Simulation summary

- AuScSeTe (P3m1), at 2 GPa: SevenNet-0 (machine-learned potential) volume per atom 27.7 A^3/atom
- Ba2LuAg3O6 (P4/mmm): SevenNet-l3i5 (machine-learned potential) volume per atom 17.4 A^3/atom
- ZnSnBi2 (R3m): GGA-PBE volume per atom 36.4 A^3/atom
- YLuAl2O6 (P-3m1), -1% biaxial strain parallel to (0001): MACE-MPA-0 (machine-learned potential) volume per atom 11.6 A^3/atom
- HfZr2Ti3N6 (C2/m): PET-OMat-S (machine-learned potential) volume per atom 10.9 A^3/atom
- Fe9PtNi2 (P4/mmm), at 15 GPa: EAM (force field) (remark: doubtful: it relaxed to a cell whose proportions differ from the given one's by over 8%) volume per atom 10.8 A^3/atom
- ordered In1.5Ga0.5O3 (R3), +1% biaxial strain parallel to (0001): GGA-PBEsol volume per atom 12.1 A^3/atom
- LaGaO3 (I4/mcm): SevenNet-0 (machine-learned potential) volume per atom 12.1 A^3/atom [lab value: LaGaO3 (Pnma): volume = 11.74 Å³/atom (diffraction)]
- ordered W0.5Mo0.5N (P3m1), -3% biaxial strain parallel to (0001): PET-OMat-S (machine-learned potential) volume per atom 9.8 A^3/atom
- MoNbTi2O8 (C2/m), at 4 GPa: optB88-vdW volume per atom 11.0 A^3/atom
- Be8NbCr3 (P3m1): GGA-PBE volume per atom 9.5 A^3/atom
- ZrSnS4 (Pc): r²SCAN volume per atom 21.3 A^3/atom